r2SCAN+D3(BJ) gives HfTa2Pt2S10 [C2/m] (+4.5% biaxial strain in the (001) plane) a computed band gap of 0.00 eV.

mBEEF predicts that triclinic KRbH$_2$S$_2$O$_6$ [P1] (+3% uniaxial strain along [001]) has a computed band gap of 5.55 eV.

r2SCAN meta-GGA predicts that orthorhombic MgCd$_3$S$_2$Se$_2$ [Cmmm] (+0.5% uniaxial strain along [010]) (remark: doubtful: the gap is so narrow that the bands may be crossed or inverted) has a computed band gap of 0.13 eV.

PBEsol+DMFT gives tetragonal AgNi$_2$Sb [P4/mmm] a computed band gap of 0.00 eV.

r2SCAN+D3(BJ) gives Ba2IrO4 [I4/mmm] a computed band gap of 0.00 eV. In the lab, Ba2IrO4 (I4/mmm) shows a band gap of 0.11 eV (film, 295 K, optical absorption edge).

HISS predicts that monoclinic C$_{14}$H$_{24}$Ge$_2$ [C2/m] has a computed band gap of 6.09 eV.

r2SCAN meta-GGA gives TaMn4Mo5 [P4/mmm] (remark: doubtful) a computed band gap of 0.00 eV.

SOGGA gives monoclinic VNbTaO$_6$ [Cm] (spins parallel) (remark: doubtful: the gap is so narrow that the bands may be crossed or inverted) a computed band gap of 0.06 eV.

AM05 predicts that orthorhombic CoMnSi [Pnma] (+2% biaxial strain in the (001) plane) has a computed band gap of 0.00 eV.

HSE06 hybrid DFT predicts that tetragonal V$_2$Nb$_2$Si$_4$As$_3$P [I4mm] has a computed band gap of 0.00 eV.

HSE03 gives tetragonal W$_5$Nb$_4$ [I4/mmm] (+3.6% uniaxial strain along [110], other dimensions held) a computed band gap of 0.00 eV.

GW (G0W0@HSE06) gives orthorhombic TaAgLi$_2$Se$_2$S$_2$ [Fmm2] a computed band gap of 2.87 eV.

HSE06 hybrid DFT predicts that α-MoNiO$_4$ (+2.4% biaxial strain in the (001) plane, other dimensions held) has a computed band gap of 4.28 eV. Measurements on unstrained MoNiO4 (C2/m) find a band gap of 2.0 eV.

revTPSS predicts that monoclinic InAlAg$_2$S$_2$Te$_2$ [C2] has a computed band gap of 0.86 eV.

TM predicts that triclinic C$_{24}$H$_{22}$N$_2$O$_4$ [P-1] (at 1.5 GPa) has a computed band gap of 1.47 eV.

B1WC gives monoclinic TlH$_2$N [P2$_1$/m] (+0.5% biaxial strain in the (001) plane) a computed band gap of 1.49 eV.

WC gives tetragonal Ga$_5$N$_4$P [I-4m2] (-0.5% biaxial strain in the (001) plane) a computed band gap of 0.00 eV.

DFT (PBEsol) predicts that trigonal VW$_3$S$_7$Te [P3m1] (no spin) has a computed band gap of 0.00 eV.

HSE06 hybrid DFT gives orthorhombic Zn$_2$NiO$_4$ [Imma] (-2.25% biaxial strain in the (010) plane) (remark: doubtful) a computed band gap of 0.73 eV.

r2SCAN+rVV10 predicts that monoclinic BiAs$_2$InSe$_2$Te$_4$ [Pm] has a computed band gap of 0.26 eV.

HSE06 hybrid DFT predicts that cubic PbMgBa$_6$O$_2$ [Fm-3m] (-1% biaxial strain in the (001) plane) has a computed band gap of 0.00 eV.

B3LYP gives tetragonal ScSiGeTaO$_8$ [I-4m2] (+0.8% biaxial strain in the (001) plane) a computed band gap of 5.71 eV.

HSE06@PBE gives HBr phase III [Cmc21] (+2.4% biaxial strain in the (001) plane) a computed band gap of 5.94 eV.

HSE06 hybrid DFT gives monoclinic In$_8$Rh$_4$Co$_2$SrBa [P2/m] a computed band gap of 0.00 eV.

HSE06+D3 predicts that trigonal W$_2$Mo$_2$S$_7$Te [P3m1] (+0.8% uniaxial strain along [11-20]) has a computed band gap of 0.88 eV.

DFT (PBEsol) predicts that tetragonal ZrGeSi$_4$N$_8$ [I-4] has a computed band gap of 2.34 eV.

HSE06 hybrid DFT predicts that monoclinic AlInO$_2$ [Cm] has a computed band gap of 1.55 eV.

HSE06 hybrid DFT gives Cr2MoVN4 [P-6m2] (P-6m2 ordering, 9% unlike pairs) a computed band gap of 0.00 eV.

DFT (PBEsol) gives Ba2Pd6SiAs [R-3m] a computed band gap of 0.00 eV.

r2SCAN+rVV10 gives monoclinic Ge$_2$Sn$_7$C$_3$ [Cm] a computed band gap of 0.00 eV.

r2SCAN meta-GGA predicts that a sheet of MgCl2 (+0.5% biaxial strain in its plane) has a computed band gap of 7.03 eV.

N12 gives CeIrCoSi2 [F222] a computed band gap of 0.00 eV.